With r2SCAN+rVV10, we obtain for HfMo2Si8Ti [Pm] (remark: doubtful: it includes the strain energy of another functional's geometry) a formation energy per atom of -0.33 eV per atom. With MACE-MPA-0 (machine-learned potential), we obtain for K2LiO6Os2 [R-3] a volume per atom of 14.0 Å³ per atom. Calculations on Mo2Se8SnTi [C2/m] with PBEsol yield a distance from tin to the closest atom in its first coordination shell of 2.738 Å and a largest Sn–ligand distance in the first coordination shell of 2.756 Å. Calculations on AlCZn [F-43m] with optB88-vdW yield a formation energy per atom of 0.76 eV per atom. Calculations on Fe6Ge3LiSi [R3m] with MACE-MPA-0 (machine-learned potential) yield a volume per atom of 12.7 Å³ per atom. Calculations on Bi2S3 [R-3m] with rev-vdW-DF2 yield a volume per atom of 26.4 Å³ per atom. As measured, Bi2S3 (Pnma) has a volume of 25.35 Å³/atom (diffraction). Calculations on CdO2Zn [P3m1] (on the lattice of MgZnO2) with BLYP yield an elastic modulus C11 of 206.8 GPa, an elastic modulus C12 of 197.1 GPa, an elastic modulus C13 of 193.1 GPa, an elastic modulus C33 of 224.7 GPa and an elastic modulus C44 of -49.91 GPa. With PET-OMAD-S (machine-learned potential), we obtain for AsBi2Ga2In [Cm] a volume per atom of 30.2 Å³ per atom. Calculations on Ba2Cl2CoO6Se2 [Pnnm] (-1.5% uniaxial strain along [010]) with PBEsol (remark: doubtful) yield a direction-averaged hole mass m_h (harmonic mean) of 6.351 mₑ. With HSE06, we obtain for chalcopyrite copper aluminum diselenide (+3% biaxial strain in the (001) plane, other dimensions held) a calculated smallest valence-to-conduction band gap at the same k-point of 1.973 eV. When unstrained CuAlSe2 (I-42d) is measured, the band gap is 2.72 eV (298 K, direct). Calculations on AlNbO4 (aluminum niobate) [I4_1/a] with PBE (remark: doubtful) yield an electron effective mass of 1.82 mₑ. With PBE, we obtain for Ge2PbSe3 [P-3m1] (+1.6% biaxial strain in the (0001) plane) a cell parameter a of 4.188 Å, a unit-cell parameter c of 10.06 Å, a ρ of 6.402 g/cm^3, a mean NN distance of 2.911 Å, a distance from selenium to the closest atom in its first coordination shell of 2.875 Å and a largest Se–ligand distance in the first coordination shell of 3.083 Å. With LDA, we obtain for HfN4Zr3 [C2/m] (+2.4% uniaxial strain along [010]) a near-Fermi-level density of states (DOS, window half-width ≈ 0.2 eV) of 0.321 states/eV per atom. With RPBE, we obtain for cubic strontium titanate (-1% biaxial strain in the (111) plane) a strain energy of 2.705 meV per atom and a mean in-plane stress σ_∥ (positive = tensile) of -3.589 GPa. Calculations on LaO6Sc2Y [R32] with SevenNet-0 (machine-learned potential) (remark: without LO-TO splitting) yield a highest phonon wavenumber at q = 0 (without LO–TO splitting) of 660 cm⁻¹. Calculations on O6PbSrTi2 [P4mm] (+3% uniaxial strain along [110]) with PBEsol (remark: doubtful) yield a direction-averaged hole mass m_h (harmonic mean) of 1.481 mₑ. With r2SCAN, we obtain for TiO2 [Pnma] (+0.75% shear strain between [100] and [010]) a direction-averaged hole mass m_h (harmonic mean) of 2.880 mₑ, a strain energy of 0.174 meV per atom and a shear component of the stress tensor of 0.184 GPa. When unstrained TiO2 (anatase, I41/amd) is measured, the hole mass is 0.8 m_e (298 K). With rigid-ion Morse (force field), we obtain for MgZn3O4 [I-42m] (-1.5% biaxial strain in the (001) plane) a volume per atom of 11.7 Å³ per atom. With LDA, we obtain for CdO6Sn2Zn [R3] (+2.4% uniaxial strain along [0001]) a strain energy of 2.817 meV per atom and a stress along the uniaxial loading direction (positive for tension) of 3.483 GPa. With LAK, we obtain for Hf2SnSiO8 [I-4m2] a calculated band gap E_g of 4.41 eV. Calculations on Ba2O6SnTi [Fm-3m] (+2% uniaxial strain along [001]) with LDA (VWN) yield a calculated smallest valence-to-conduction band gap at the same k-point of 2.795 eV. Calculations on CdI2-type magnesium bromide with LDA yield a volume per atom of 24.9 Å³ per atom. With PW91, we obtain for RuWCN [P-6m2] a near-Fermi-level density of states (DOS, window half-width ≈ 0.2 eV) of 0.659 states/eV per atom. With LDA, we obtain for Ni3PdGeSi3 [Pm] a mean distance between the nickel site and the 10 closest atoms of 2.499 Å. With PBEsol, we obtain for As2B5P3 [R3m] (+3% uniaxial strain along [0001], other dimensions held) a lowest zone-center optical phonon frequency (negative if imaginary) of 104.4 cm⁻¹, an average ε_∞ of 9.668, an orientationally averaged refractive index in the long-wavelength limit of 3.109 and a n_e − n_o of 0.092. Calculations on fluorite-type Al2Cu with PBE yield a near-Fermi-level density of states (DOS, window half-width ≈ 0.2 eV) of 0.282 states/eV per atom, an average v_F of 11.40 10⁵ m/s, a shear modulus (VRH average) of 55.63 GPa, a VRH Young's modulus of 140.4 GPa, an elastic modulus C11 of 160.7 GPa and an elastic modulus C12 of 67.27 GPa. In experiments on Al2Cu (I4/mcm), the shear modulus is 41.4 GPa (4.2 K, ultrasonic pulse-echo). In experiments on Al2Cu (theta phase, I4/mcm), the Young's modulus is 109.9 GPa (4.2 K, pulse-echo-overlap ultrasound). With RPBE, we obtain for FeMnPt [Fmm2] (remark: doubtful: it includes the strain energy of another functional's geometry) a formation energy per atom of -0.12 eV per atom. With PBEsol, we obtain for ReSSe3W [P3m1] (at 4 GPa) a net spin moment of 0.00 μB/atom. With PBE, we obtain for HfSiTa [Amm2] (+1.5% uniaxial strain along [010]) a cell parameter a of 4.443 Å, a cell parameter along the b axis of 3.578 Å, a unit-cell parameter c of 13.31 Å, a ρ of 12.17 g/cm^3, a mean NN distance of 2.780 Å and a distance from tantalum to the closest atom in its first coordination shell of 2.703 Å. With AM05, we obtain for AuCuSn2 [Pmma] a near-Fermi-level density of states (DOS, window half-width ≈ 0.2 eV) of 0.350 states/eV per atom. With GFN1-xTB (tight binding), we obtain for epsilon-Ti2N [P42/mnm] a volume per atom of 12.3 Å³ per atom. When it is measured, the volume is 12.37 Å³/atom (diffraction). With GFN1-xTB (tight binding), we obtain for AlB3N4 [P-4m2] (-3% biaxial strain in the (110) plane) (remark: doubtful) an electron effective mass of 2.36 mₑ.